DFT results

monoclinic KSb (P2<sub>1</sub>/c) by revPBE+D3 -> V/N 36.5 Å³ per atom; vs observed: volume = 37.95 Å³/atom (diffraction)